First-principles data

compound  symmetry  case  theory  volume [Å³/atom]  lab value
Ru₂PtAg  P3m1  -1.5% equibiaxial strain in (0001)  r²SCAN  14.6  -
Li₇Sn₂  Cmmm  +1.5% uniaxial strain parallel to [010]  PBEsol  17.4  unstrained Li7Sn2 (Cmmm): volume = 17.84 Å³/atom (diffraction)
InGa₂PBi₂  I-4m2  -3% equibiaxial strain in (001)  PBEsol  28.5  -
W₃ReO₁₂  Im-3m  -  PET-OMAD-S (machine-learned potential)  13.6  -